Computed values

PET-OMat-S (machine-learned potential) run on ScCo₂Al [Fm-3m, No. 225] finished: average volume per atom = 13.3 Å³/atom
r2SCAN run on SrO₂ [P4₂/mnm, No. 136] finished: average volume per atom = 15.3 Å³/atom; vs lab value: SrO2 (I4/mmm): volume = 13.76 Å³/atom (diffraction)
LDA run on Li4Ba3SrP4 [C2/m] finished: average volume per atom = 23.4 Å³/atom
PBEsol run on scheelite-type BiAsO₄, (110) in-plane biaxial strain of -0.5% finished: average volume per atom = 12.5 Å³/atom; vs lab value: unstrained BiAsO4 (I41/a): volume = 12.58 Å³/atom (diffraction)
PBEsol run on Li2AlIrO4 [P2/m], +2% biaxial strain in the (100) plane finished: average volume per atom = 9.2 Å³/atom
optB88-vdW run on Rb₂LuScS₄ [P-3m1, No. 164] finished: average volume per atom = 25.3 Å³/atom
LDA run on Li₂HfZnIn₂ [I4mm, No. 107] finished: average volume per atom = 16.6 Å³/atom
HSEsol+SOC run on ZrVSb [I4/mmm, No. 139] finished: average volume per atom = 18.7 Å³/atom
HSE06 run on La₂Zn₂AsSbO₂ [P4mm, No. 99], (001) in-plane biaxial strain of +1.6% finished: average volume per atom = 20.7 Å³/atom
PET-MAD-S 1.6 (machine-learned potential) run on hafnon (HfSiO₄), (100) in-plane biaxial strain of +1% finished: average volume per atom = 10.9 Å³/atom; vs lab value: unstrained HfSiO4 (I41/amd): volume = 10.73 Å³/atom (diffraction)
rev-vdW-DF2 run on SrNbNO₂ [Ima2, No. 46] finished: average volume per atom = 13.6 Å³/atom
HSE06 run on SnGe2SSeTe [Cm] (remark: doubtful: it relaxed to a cell whose proportions differ from the given one's by over 8%) finished: average volume per atom = 26.6 Å³/atom
HSE12s run on SrZnSi [P6₃/mmc, No. 194] finished: average volume per atom = 24.2 Å³/atom
rVV10 run on NbV₂Au₃ [P4/mmm, No. 123] finished: average volume per atom = 16.7 Å³/atom
rev-vdW-DF2 run on CuC₂NH₂Br [P-1, No. 2], (010) in-plane biaxial strain of -2.4% finished: average volume per atom = 13.5 Å³/atom; vs lab value: unstrained CuC2NH2Br (P-1): volume = 13.89 Å³/atom (120 K, diffraction)
PBEsol run on Mg₃BeN₂O [P4/mmm, No. 123] finished: average volume per atom = 10.3 Å³/atom
PET-MAD-S 1.6 (machine-learned potential) run on RuCu₈ [I4/mmm, No. 139], under an applied pressure of 12 GPa finished: average volume per atom = 11.0 Å³/atom
LDA run on MnPtNi2 [P4/mmm] finished: average volume per atom = 11.7 Å³/atom
r2SCAN run on HfTiO₄ [Pmn2₁, No. 31] finished: average volume per atom = 12.8 Å³/atom
r2SCAN run on CaAl₂C₂ [P-3m1, No. 164] finished: average volume per atom = 13.0 Å³/atom
r²SCAN+rVV10 run on 3R-WS2 [R3m] finished: average volume per atom = 18.1 Å³/atom; vs lab value: volume = 17.74 Å³/atom (diffraction)
r2SCAN run on Al₆BP₇ [R3m, No. 160] finished: average volume per atom = 19.4 Å³/atom
PBEsol run on K₃Na₆As₂P [Immm, No. 71], (010) in-plane biaxial strain of +3% finished: average volume per atom = 25.0 Å³/atom
PBEsol run on MnIn₂S₂Se₂ [P1, No. 1] finished: average volume per atom = 25.5 Å³/atom
PET-OMAD-S (machine-learned potential) run on KInO2 [P63/mmc] finished: average volume per atom = 14.4 Å³/atom
r²SCAN+SOC run on Y3PdIn2 [P-3m1] finished: average volume per atom = 25.0 Å³/atom
rVV10 run on TiMoS2Se2 [P-6m2] finished: average volume per atom = 20.4 Å³/atom
LDA run on MgZnTe₂ [P-4m2, No. 115], (001) in-plane biaxial strain of -1.5% finished: average volume per atom = 29.7 Å³/atom
PET-OMAD-S (machine-learned potential) run on Y₂ZnAl [Fm-3m, No. 225] finished: average volume per atom = 22.4 Å³/atom
rSCAN run on FeAl [Pm-3m, No. 221] finished: average volume per atom = 11.7 Å³/atom; vs lab value: volume = 12.32 Å³/atom (diffraction)
r²SCAN+rVV10 run on RhTe5 [Cmmm], at 1.5 GPa finished: average volume per atom = 27.6 Å³/atom
PBEsol run on Ga2SiS [I-42d], -1% uniaxial strain along [100] finished: average volume per atom = 21.3 Å³/atom